Simulation summary

| Formula | Symmetry | Case | experimental value | Functional | Atomic volume [Å3/atom] |
|---|---|---|---|---|---|
| MgO$_2$Sn | #8 | - | - | SevenNet-0+D3(BJ) (machine-learned potential) | 17 |
| Ag$_2$Se | #139 | biaxial ε$_∥$ = -1%, (001) plane | unstrained Ag2Se (P212121): volume 19.80 Å³/atom (diffraction) | GGA-PBE | 22 |
| Ni4Hg3Sn3 | P2/m | -0.75% biaxial strain in the (001) plane | - | GGA-PBE | 18 |
| Al$_4$As$_4$GaSb | #160 | - | - | GFN1-xTB (tight binding) | 23 |
| GeO$_4$Si | #44 | at 7.5 GPa | - | GGA-PBE | 16 |
| In$_2$SeTe | #8 | 41% unlike-species pairs, Cm ordering | - | MACE-MPA-0+D3(BJ) (machine-learned potential) | 33 |
| As$_2$BaCoFe | #119 | biaxial ε$_∥$ = +1%, (001) plane | - | GGA-PBEsol | 19 |
| InNaTe$_2$ | #140 | at 0.5 GPa | InNaTe2 (I4/mcm) at ambient pressure: volume 31.53 Å³/atom (diffraction) | r²SCAN | 31 |
| Fe$_2$O$_5$Rb$_4$ | #15 | - | - | PBE+U | 21 |
| Ca2SeTe | R-3m | -1% biaxial strain in the (10-10) plane | - | GGA-PBE | 29 |
| Li$_2$Nb$_4$O$_{11}$ | #12 | - | - | PBE+D3(BJ) | 13 |
| Cu2ZnSnS4 | I-42m | +0.75% biaxial strain in the (110) plane | unstrained Cu2ZnSnS4 (I-4): volume 20.02 Å³/atom (293 K, diffraction) | PET-OMat-S (machine-learned potential) | 21 |
| STi | #194 | - | volume 15.18 Å³/atom (diffraction) | PET-MAD-S 1.6 (machine-learned potential) | 15 |
| AlB2-type B$_2$Sc | - | ε_[1$\bar{1}$00] = -1.5%, uniaxial | unstrained B2Sc (P6/mmm): volume 10.08 Å³/atom (diffraction) | optB86b-vdW | 10 |
| quartz-type AsGaO$_4$ | - | biaxial ε$_∥$ = +1.5%, (11$\bar{2}$0) plane | unstrained AsGaO4 (P3121): volume 13.63 Å³/atom (293 K, diffraction) | GGA-PBE | 15 |
| AgAlCd$_2$O$_4$ | #10 | - | - | GGA-PBEsol | 12 |
| Na$_3$NbS$_4$ | #217 | - | - | revTPSS | 23 |
| Pt2Si | P-62m | +1.5% uniaxial strain along [1-100] | unstrained Pt2Si (I4/mmm): volume 15.49 Å³/atom (diffraction) | GGA-PBEsol | 14 |
| Al$_6$NbW | #123 | - | - | rev-vdW-DF2 | 16 |
| BaO$_6$PbZr$_2$ | #25 | biaxial ε$_∥$ = -3%, (001) plane | - | MACE-MPA-0 (machine-learned potential) | 15 |
| O$_8$TiZr$_3$ | #38 | - | - | LDA | 11 |
| InAl2As3 | P3m1 | - | - | GFN1-xTB (tight binding) | 23 |
| B2 CoAl | Pm-3m | at 6 GPa | - | EAM (force field) | 11 |
| Ge$_2$O$_8$SiSn | #3 | - | - | SevenNet-l3i5 (machine-learned potential) | 10 |